Computed values

- gallium arsenide (P6₃/mmc): WC electronic density of states near the Fermi level (within about 0.2 eV) 0.460 states/eV per atom, average Fermi velocity 8.106 10⁵ m/s
- cubic perovskite sodium tantalate, [001] axis strained uniaxially by -1.5%: HSE06 theoretical E_gap 3.60 eV; vs experiment: unstrained NaTaO3 (orthorhombic perovskite, Pnma): band gap = 4.0 eV
- PtPdTe₂S₂ (Pm), (001) in-plane biaxial strain of +1.6%: r2SCAN+D3(BJ) electronic density of states near the Fermi level (within about 0.2 eV) 0.324 states/eV per atom, elastic strain energy 10.50 meV atom⁻¹, direction-averaged in-plane stress σ_ip (positive for tension) 1.613 GPa
- Mg₂CdZnSe₄ (P3m1): BLYP+D3(BJ) V/N 25.8 Å³/atom
- Ga4AlAs5 (Imm2), -2.25% uniaxial strain along [100], other dimensions held: PBEsol harmonic mean of the directional hole effective masses 0.111 mₑ, uniaxial stress σ (positive in tension) -3.194 GPa
- α-cesium tin iodide, [001] axis strained uniaxially by +2%: SevenNet-l3i5 (machine-learned potential) V/N 50.3 Å³/atom; vs experiment: unstrained CsSnI3 (Pnma): volume = 43.59 Å³/atom (300 K, diffraction)
- GaAlO₃ (Imma): PBEsol density 5.243 g/cm³, average distance from each atom to its closest neighbor 1.847 Å, lattice parameter a 5.177 Å, cell parameter along the b axis 7.456 Å, length of lattice vector c 4.749 Å, average distance from the Ga site to its 12 nearest neighbors 2.532 Å
- GaB₅N₄P₂ (Cm), at p = 2 GPa: PET-OMAD-S+D3(BJ) (machine-learned potential) V/N 11.3 Å³/atom
- Zn₃S₂Se (P3m1): PBEsol lattice parameter a 3.854 Å, length of lattice vector c 9.450 Å, density 4.633 g/cm³, average distance from each atom to its closest neighbor 2.337 Å, shortest S nearest-neighbour distance 2.314 Å, maximum first-shell bond length around sulfur 2.344 Å
- Al₃P₂As (Imm2): PBE V/N 21.8 Å³/atom
- CoNi₂Al₂ (Imm2): PBEsol E_f -0.26 eV per atom
- TiReS₃Te (P3m1): PBE+D3(BJ) electronic density of states near the Fermi level (within about 0.2 eV) 0.832 states/eV per atom
- ordered Zn₀.₆₂₅Cd₀.₃₇₅O (Cm), at p = 1 GPa: rev-vdW-DF2 density 6.054 g/cm³, average distance from each atom to its closest neighbor 2.010 Å, average distance from the Cd site to its 4 nearest neighbors 2.178 Å
- PdPtCu₆ (Fm-3m): PET-OMat-S (machine-learned potential) E_f -0.13 eV per atom
- BaLaGaO₄ (I4mm), [001] axis strained by +3%, remaining dimensions unchanged: PBE min. optical phonon freq. at Γ (imag. as negative) 71.99 1/cm, mean electronic dielectric constant ε_∞ 4.747, direction-averaged n(0) 2.179, optical anisotropy Δn (n_e − n_o) 0.089
- MgCd2HgTe4 (Cm), +2.4% uniaxial strain along [001], other dimensions held: HSE06+D3(BJ) theoretical lowest direct band-gap energy E_dir 1.405 eV